First-principles data

Measurements on SrTiO3 (I4/mcm) find a band gap of 3.22 eV (perovskite, single crystal, 8 K, photoluminescence). Within r2SCAN, antiferrodistortive SrTiO3 is found to have a theoretical E_gap of 2.40 eV.

A (101) film of CaFe2P2 (about 7 Å thick, with As for the outermost P) was studied in PBE, where its mean density of states in a window of roughly ±0.2 eV centred on EF equals 0.808 states/eV per atom, its electron spin polarization in an energy window around EF equals -34.68 % and its largest local magnetic moment (spin contribution) equals 1.887 μ_B.

Within WC, AlGaAs2 (space group Cm) is found to have a volume of 23.2 Å3/atom.

When CdTe (zinc blende, F-43m) is measured, the electron affinity is 4.3 eV. the sphalerite-type CdTe (110) surface (7.0 Å film) was studied in LDA, where its CBM depth below vacuum equals 4.21 eV.

ScInAl2N4 (space group R-3m, no. 166) was studied in rev-vdW-DF2, where its effective mass of electrons equals 0.46 m₀.

Within vdW-DF-cx, the TiHfCN (11-20) surface (space group R3m, no. 160) (7.8 Å film) (remark: doubtful: it includes the strain energy of another functional's geometry) is found to have a surface energy γ of 3.64 J m-2.

A neutral hafnium vacancy defect in Hf2ZrSe6 (space group R-3, no. 148) (36-atom cell, from the pure elements) was studied in MACE-MPA-0 (machine-learned potential) (remark: doubtful: it includes the strain energy of another functional's geometry), where its formation enthalpy equals 6.75 eV.

Within MACE-MPA-0 (machine-learned potential), Cu6In3Sc2GaO12 (space group P-31m, no. 162) is found to have a volume of 13.5 Å3/atom.

Within LDA, a zinc dopant on a gallium site in chalcopyrite CuGaSe2 (space group I-42d, no. 122) (1 in 8) is found to have a lattice constant a of 5.500 angstrom, a unit-cell edge length c of 11.04 angstrom, an average distance from the dopant site to its 4 nearest neighbors of 2.400 angstrom and a relative change in mean atomic volume of -0.467 %.

In the lab, WTe2 (1T', 6-layer polytype) shows a band gap of 0.06 eV (quantum spin Hall monolayer on bilayer graphene/6H-SiC, scanning tunneling spectroscopy). Within HSE06@PBE, 2H-WTe2 (space group P63/mmc, no. 194) is found to have a theoretical E_gap of 1.19 eV.

Within PBE, the (100) surface of CaAg (space group Cmcm) (8.2 Å film) is found to have a surface energy γ of 0.65 J m-2.

CdZn2TeSe2 (space group P3m1, no. 156) was studied in PET-OMat-S+D3(BJ) (machine-learned potential), where its bulk modulus B0 equals 53 GPa.

Within mBJ, a germanium dopant on an aluminum site (site 1 of 3) in Al3B5N8 (space group Cm, no. 8) (1 in 6) is found to have a total magnetic moment per cell of 1 μ_B and a largest local magnetic moment (spin contribution) of 0.213 μ_B.

Within PBEsol, Rb2Hg7 (space group P-3m1, no. 164) is found to have an enthalpy of formation of -0.22 eV atom⁻¹.

TaNb2V3N6 (space group Amm2) was studied in PBEsol, where its mean density of states in a window of roughly ±0.4 eV centred on EF equals 0.314 states/eV per atom and its mixing enthalpy with respect to P-62m TaNb5N6 and P-62m TaV5N6 equals 20.91 meV atom⁻¹.

InGa2As2Sb (space group P3m1, no. 156) was studied in PBE+D3(BJ) (remark: doubtful), where its mean density of states in a window of roughly ±0.4 eV centred on EF equals 0.042 states/eV per atom.